| Formula | Symmetry | Case | experiment | Theory | Remark | Result |
|---|---|---|---|---|---|---|
| AgIn₅S₄Se₄ | P4̄2m | zirconium-on-indium substitution (next to 2 S and 2 Se), 1/10 substitution | - | DFT (r2SCAN) | - | substitutional energy -1.08 eV |
| Ba₂LaTaO₆ | R3̄ | cesium-on-barium substitution, x_Cs = 7.14% | - | DFT (r2SCAN) | - | total magnetic moment per cell 0.999 μ_B; largest local magnetic moment (spin contribution) 0.039 μ_B |
| Ba2Ir2SnSi | P4mm | neutral Si vacancy, 24-atom cell, from the pure elements | - | DFT-PBEsol | - | E_form 3.73 eV |
| Sr₂Pt₄Zn₃Ga | P4̄m2 | neutral gallium-on-zinc antisite defect (4-fold site), supercell size: 30 atoms, reference: pure elements | - | PET-MAD-S 1.6 (machine-learned potential) | - | E_form -0.26 eV |
| Cu₄Pt₄Au | Imm2 | - | - | PET-OMAD-S (machine-learned potential) | - | Hill shear modulus 52.78 GPa; VRH Young's modulus 145.4 GPa; highest zone-center phonon frequency of the computed cell 216.2 cm^-1; mixing enthalpy with respect to Immm Pt₈Au and Immm Cu₈Au -95.10 meV/atom; Poisson's ratio (Voigt–Reuss–Hill average) 0.378; polycrystalline longitudinal elastic wave velocity vl 4.027 km s⁻¹ |
| ScCu₃Ga₂ | P6₃/mmc | (101̄0) slab, 3.6 Å slab | - | SOGGA | doubtful | density of states within about 0.2 eV of the Fermi energy 0.706 states/eV per atom |
| BaSrSi | F-43m | neutral Si vacancy, 24-atom cell | - | DFT (r2SCAN) | - | total magnetic moment per cell 2 μ_B; largest local magnetic moment (spin contribution) 0.042 μ_B |
| PdAu | Pmma | (100) slab, 7.0 Å slab | - | hybrid DFT (HSE06) | - | density of states within about 0.2 eV of the Fermi energy 0.451 states/eV per atom |
| Ag2CdP2S6 | C2/c | sheet, 1 layer | bulk Ag2CdP2S6 (C2/c): band gap 2.49 eV (298 K, diffuse reflectance) | HSE03 | - | computed Eg 2.97 eV |
| Rh₄NiIn₅ | P4/mmm | (101) slab, 9.2 Å slab | - | DFT-PBEsol | - | density of states within about 0.2 eV of the Fermi energy 0.633 states/eV per atom |
| Ti₄NbNi₃Ge₄ | Pm | gold-on-nickel substitution (3-fold site), 1/6 substitution | - | r²SCAN+rVV10 | - | density of states within about 0.4 eV of the Fermi energy 0.645 states/eV per atom |
| SrPdAuAs₂ | - | (100) surface slab, thickness ≈ 9 Å, indices referred to the ordered cell, Cu substituted for the outermost Au | - | HISS+SOC | - | WF 4.09 eV |
| Ti4Nb3 | P21/m | neutral Nb vacancy (site 2 of 3), 28-atom cell | - | BLYP | - | density of states within about 0.4 eV of the Fermi energy 1.506 states/eV per atom |
| NbSn3S8 | P2/m | sheet, 1 layer | - | DFT (r2SCAN) | doubtful: the cells may differ in a second way, such as a distortion that only some of them made, so their differences needn't come from the stated change | density of states within about 0.2 eV of the Fermi energy 0.165 states/eV per atom |
| Ta₃B₄ | Immm | vanadium-on-tantalum substitution (12-fold site), 1/15 substitution | - | DFT (r2SCAN) | - | substitutional energy 0.23 eV |
| Nb₂IrRh | P4/mmm | neutral niobium-on-iridium antisite defect, 32-atom simulation cell | - | DFT (r2SCAN) | - | average nearest-neighbor outward relaxation at the defect site 0.078 Å; largest displacement magnitude among host-lattice atoms 0.250 Å |